Computed values

crystal & symmetry & case & measured & functional & remark & result \\
\hline
ZnPbSi$_{4}$N$_{2}$ & P$\bar{6}$m2 & - & - & r2SCAN+rVV10 & - & density 5.269 g/cm³; mean distance to the nearest neighbour 2.251 Å; lattice constant a 2.940 Å; lattice constant c 17.38 Å; mean distance from the Si site to its 3 nearest neighbours 2.215 Å \\
VNb7 & P4/mmm & - & - & r2SCAN & - & density 8.332 g/cm³; mean distance to the nearest neighbour 2.821 Å; lattice constant a 4.613 Å; lattice constant c 6.568 Å; mean distance from the Nb site to its 8 nearest neighbours 2.834 Å \\
Sr2IrCu & R3m & - & - & r2SCAN & - & density 5.739 g/cm³; mean distance to the nearest neighbour 2.807 Å; lattice constant a 4.277 Å; lattice constant c 23.61 Å; mean distance from the Cu site to its 3 nearest neighbours 2.470 Å \\
SrMo$_{2}$O$_{4}$ & Imma & - & - & PBEsol & - & density 6.577 g/cm³; mean distance to the nearest neighbour 2.150 Å; lattice constant a 6.961 Å; lattice constant b 6.962 Å; lattice constant c 7.159 Å; mean distance from the Sr site to its 4 nearest neighbours 2.364 Å \\
LiCoCl$_{3}$ & Cmc2$_{1}$ & collinear AFM, moments changing sign from one (001) plane to the next & - & r2SCAN+D3(BJ) & - & density 2.720 g/cm³; mean distance to the nearest neighbour 2.282 Å \\
Mg$_{2}$Sn$_{2}$Se$_{3}$Te & Amm2 & - & - & r2SCAN+rVV10 & - & density 5.121 g/cm³; mean distance to the nearest neighbour 2.721 Å; lattice constant a 8.380 Å; lattice constant b 4.115 Å; lattice constant c 12.23 Å; mean distance from the Mg site to its 5 nearest neighbours 2.886 Å \\
Y2Mo2O7 & Fd-3m & +1.6% uniaxial strain along [001] & - & r2SCAN & - & density 5.859 g/cm³; mean distance to the nearest neighbour 2.083 Å; shortest distance from Y to its first shell of neighbours 2.230 Å; longest distance from Y to its first shell of neighbours 2.479 Å; mean transverse strain -0.456 % \\
CdCu3O4 & R-3m & - & - & r2SCAN & - & density 7.504 g/cm³; mean distance to the nearest neighbour 2.133 Å; lattice constant a 3.064 Å; lattice constant c 29.96 Å; mean distance from the Cu site to its 6 nearest neighbours 2.116 Å \\
AgBaOH & P4/nmm & - & - & r2SCAN & - & density 6.771 g/cm³; mean distance to the nearest neighbour 2.270 Å; lattice constant a 3.917 Å; lattice constant c 8.382 Å; mean distance from the Ag site to its 5 nearest neighbours 2.110 Å \\
BaSrFeSbO$_{6}$ & F$\bar{4}$3m & - & - & r2SCAN & - & density 6.401 g/cm³; mean distance to the nearest neighbour 2.162 Å; lattice constant a 8.028 Å; mean distance from the Fe site to its 6 nearest neighbours 2.025 Å \\
Zr$_{3}$VC$_{3}$N & R3m & - & - & r2SCAN & - & density 6.608 g/cm³; mean distance to the nearest neighbour 2.240 Å; lattice constant a 3.238 Å; lattice constant c 31.11 Å; mean distance from the Zr site to its 6 nearest neighbours 2.309 Å \\
La2Pd2Tl & P4/mbm & - & - & r2SCAN & - & density 9.204 g/cm³; mean distance to the nearest neighbour 2.951 Å; lattice constant a 8.009 Å; lattice constant c 3.910 Å; mean distance from the Tl site to its 4 nearest neighbours 3.166 Å \\
Sc$_{2}$SeO$_{5}$ & Aem2 & - & - & r2SCAN+D3(BJ) & - & density 4.219 g/cm³; mean distance to the nearest neighbour 1.841 Å; lattice constant a 10.18 Å; lattice constant b 15.23 Å; lattice constant c 5.057 Å; mean distance from the Sc site to its first shell of neighbours 2.028 Å \\
Ti2CoRuGe2 & Pmc21 & - & - & r2SCAN & - & density 7.708 g/cm³; mean distance to the nearest neighbour 2.472 Å; lattice constant a 3.903 Å; lattice constant b 7.134 Å; lattice constant c 6.205 Å; mean distance from the Ru site to its 12 nearest neighbours 2.717 Å \\
CuHg$_{2}$GaSe$_{3}$S & Cm & - & - & r2SCAN & - & density 6.770 g/cm³; mean distance to the nearest neighbour 2.421 Å; lattice constant a 8.119 Å; lattice constant b 8.177 Å; lattice constant c 7.180 Å; β of the conventional cell 124.2 ° \\
Al$_{2}$Te$_{3}$ & Imm2 & - & Al2Te3 (phase not stated): density = 4.5 g/cm³ (300 K) & PBEsol & - & density 4.634 g/cm³; mean distance to the nearest neighbour 2.599 Å; lattice constant a 4.153 Å; lattice constant b 12.51 Å; lattice constant c 6.025 Å; mean distance from the Al site to its 4 nearest neighbours 2.641 Å \\
BaP$_{2}$O$_{6}$ & C2/c & - & BaP2O6 (amorphous): density = 3.66 g/cm³ (melt-quenched glass) & r2SCAN & - & density 4.251 g/cm³; mean distance to the nearest neighbour 1.713 Å; lattice constant a 7.066 Å; lattice constant b 17.22 Å; lattice constant c 4.642 Å; β of the conventional cell 125.3 ° \\
Ag2PbVO4 & P-6m2 & - & - & r2SCAN & - & density 7.035 g/cm³; mean distance to the nearest neighbour 2.092 Å; lattice constant a 3.893 Å; lattice constant c 9.674 Å; mean distance from the V site to its 2 nearest neighbours 1.766 Å \\
LaNiSnGe2 & I4mm & - & - & PBEsol & - & density 7.646 g/cm³; mean distance to the nearest neighbour 2.567 Å; lattice constant a 4.515 Å; lattice constant c 9.835 Å; mean distance from the La site to its 17 nearest neighbours 3.384 Å \\
SrAuBi & P63/mmc & - & a = 4.792, c = 8.674 Å (295 K, X-ray diffraction) & r2SCAN & - & density 9.090 g/cm³; mean distance to the nearest neighbour 3.057 Å; lattice constant a 4.853 Å; lattice constant c 8.843 Å; mean distance from the Bi site to its 3 nearest neighbours 2.802 Å \\
CdY$_{2}$Cu$_{2}$ & P4/mbm & - & - & r2SCAN & - & density 6.597 g/cm³; mean distance to the nearest neighbour 2.745 Å; lattice constant a 7.470 Å; lattice constant c 3.765 Å; mean distance from the Cd site to its 14 nearest neighbours 3.296 Å \\
CrFe$_{4}$Ni$_{3}$ & C2 & - & - & r2SCAN & doubtful & density 8.111 g/cm³; mean distance to the nearest neighbour 2.461 Å; lattice constant a 5.037 Å; lattice constant b 10.04 Å; lattice constant c 4.409 Å; β of the conventional cell 124.0 ° \\
Ti$_{10}$Mn$_{8}$FeNi & I4/mmm & - & - & PBEsol & - & density 6.757 g/cm³; mean distance to the nearest neighbour 2.535 Å; lattice constant a 4.158 Å; lattice constant c 29.36 Å; mean distance from the Ni site to its 8 nearest neighbours 2.566 Å \\
AuCuS & Cmcm & - & - & r2SCAN & - & density 8.731 g/cm³; mean distance to the nearest neighbour 2.313 Å; lattice constant a 3.940 Å; lattice constant b 6.995 Å; lattice constant c 8.075 Å; mean distance from the Au site to its 2 nearest neighbours 2.349 Å \\
VSn$_{2}$ & I4/mcm & - & - & r2SCAN & - & density 7.933 g/cm³; mean distance to the nearest neighbour 2.782 Å; lattice constant a 6.766 Å; lattice constant c 5.274 Å; shortest distance from Sn to another atom 2.854 Å \\
Lu$_{2}$Pt$_{3}$PdGa$_{2}$ & P3m1 & - & - & r2SCAN & - & density 13.62 g/cm³; mean distance to the nearest neighbour 2.672 Å; lattice constant a 4.316 Å; lattice constant c 8.927 Å; mean distance from the Lu site to its 14 nearest neighbours 3.101 Å \\
Hf$_{3}$Rh & Cmcm & - & - & r2SCAN & - & density 13.37 g/cm³; mean distance to the nearest neighbour 2.770 Å; lattice constant a 7.358 Å; lattice constant b 10.08 Å; lattice constant c 4.277 Å; mean distance from the Hf site to its 14 nearest neighbours 3.188 Å \\
Cd$_{4}$Sn$_{4}$S$_{2}$Te$_{5}$Se & P2/m & - & - & r2SCAN & - & density 6.446 g/cm³; mean distance to the nearest neighbour 2.965 Å; lattice constant a 7.382 Å; lattice constant b 4.275 Å; lattice constant c 14.14 Å; β of the conventional cell 100.0 ° \\
CuGaCl4 & P-1 & - & - & rev-vdW-DF2 & - & density 3.181 g/cm³; mean distance to the nearest neighbour 2.224 Å; lattice constant a 6.073 Å; lattice constant b 6.565 Å; lattice constant c 7.206 Å; mean distance from the Cu site to its 2 nearest neighbours 2.309 Å \\
CaAlCl$_{5}$ & C2/c & - & - & r2SCAN & - & density 2.320 g/cm³; mean distance to the nearest neighbour 2.364 Å; lattice constant a 10.82 Å; lattice constant b 7.666 Å; lattice constant c 9.283 Å; β of the conventional cell 114.7 ° \\
Mn$_{2}$CoPt$_{2}$Pd$_{3}$ & Amm2 & - & - & r2SCAN & - & density 12.52 g/cm³; mean distance to the nearest neighbour 2.670 Å; lattice constant a 3.876 Å; lattice constant b 7.937 Å; lattice constant c 7.574 Å; mean distance from the Pd site to its 12 nearest neighbours 2.743 Å \\
PbClI & P4/nmm & - & - & rev-vdW-DF2 & - & density 6.705 g/cm³; mean distance to the nearest neighbour 3.154 Å; lattice constant a 4.678 Å; lattice constant c 8.363 Å; mean distance from the Pb site to its 6 nearest neighbours 3.154 Å \\